First-principles data

Within DFT (PBEsol), a film, in (111) orientation, of AuIn2 intermetallic (~11 Å thick) is found to have a work function Φ of 4.16 eV.

A neutral vacancy on the Y sublattice (site 1 of 2) in C-type Y2O3 (supercell size: 40 atoms) was studied in r2SCAN+D3(BJ), where its theoretical largest energy gap near the Fermi level equals 4.136 eV and its theoretical electronic gap between occupied and empty levels equals 0.190 eV. Experimentally, undoped Y2O3 (cubic, Ia-3) has a band gap of 5.6 eV.

A (010)-oriented surface of AlGa2P2As [Imm2, #44] (slab thickness = 7.8 Å) was studied in PBE0@PBE, where its theoretical VBM–CBM gap equals 2.51 eV.

Within DFT (PBE), a (001)-oriented surface of IrPt4 intermetallic [I4/m, #87] (slab thickness = 7.9 Å) is found to have a surface energy per unit area of 1.98 J/m^2.

A Cu dopant on a Zn site (site 2 of 3) in beryllium zinc oxide (BeZn3O4) [Cm, #8] (16.7% Cu substitution) was studied in AM05, where its net μ_spin per cell equals 1 μ_B and its maximum local spin moment equals 0.528 μ_B.

A neutral vacancy on the W sublattice (next to 6 S) in WSTe [P-6m2, #187] (36-atom supercell, elemental reference states) was studied in DFT (r2SCAN) (remark: doubtful: it includes the strain energy of another functional's geometry), where its defect formation energy equals 5.01 eV.

In4B2As5P [P1, #1] was studied in DFT (PBEsol), where its avg. NN distance (P) equals 1.953 Å.

Within SevenNet-l3i5 (machine-learned potential), a (110)-oriented surface of LaSO [Cmce, #64] (slab thickness = 8.0 Å) is found to have a surface energy per unit area of 0.80 J/m^2.

The (11-20) surface of CdZnSeTe [P3m1] (8.5 Å film) was studied in PBE+D3(BJ), where its EA equals 3.82 eV.

Within DFT (r2SCAN), a Pb dopant on a Ga site (site 1 of 2) in indium gallium aluminum phosphide (In3Ga2AlP6) [P3m1, #156] (substitution level 1/6) is found to have an a-axis length of 4.055 Å, a cell parameter along the c axis of 19.81 Å, an average nearest-neighbor distance at the 4-coordinate dopant site of 2.713 Å and a lattice volume change on a per-atom basis of 2.389 %.

A C dopant on a Ge site (site 2 of 3) in Sn2Si3Ge5 [C2, #5] (20% C substitution) was studied in DFT (r2SCAN), where its a-axis length equals 12.44 Å, its lattice parameter b equals 5.549 Å, its cell parameter along the c axis equals 8.661 Å, its average nearest-neighbor distance at the 4-coordinate dopant site equals 2.086 Å and its lattice volume change on a per-atom basis equals -11.96 %.

The (100) surface of ZrO2 [Pca21] (10.6 Å film) was studied in DFT (PBE) (remark: doubtful: the cells may differ in a second way, such as a distortion that only some of them made, so their differences needn't come from the stated change), where its theoretical VBM–CBM gap equals 3.75 eV. In experiments on bulk ZrO2 (phase not stated), the band gap is 5.8 eV (indirect).

Within r2SCAN+D3(BJ), a two-dimensional crystal of HfSSe [P21/m, #11] (thickness of 3 layers) (remark: doubtful: the result may have an error that comes from the set-up or the analysis) is found to have an average electron effective mass of 0.43 mₑ.

A La dopant on a Ca site in CaHF [F-43m, #216] (substitution level 1/8) was studied in DFT (PBEsol), where its energy of substitution equals 1.33 eV.

A (110)-oriented surface of rock-salt SnSe [Fm-3m, #225] (slab thickness = 4.2 Å) was studied in DFT (PBE), where its EA equals 3.49 eV. When SnSe (orthorhombic (GeS-type, Pnma)) is measured, the electron affinity is 4.03 eV ((100) face, photoemission plus optical absorption).

Within r2SCAN+SOC, a Pb dopant on a Na site in NaCu2 intermetallic [Fd-3m, #227] (substitution level 1/8) is found to have a N(E) within ~0.4 eV of E_F of 0.299 states/eV per atom.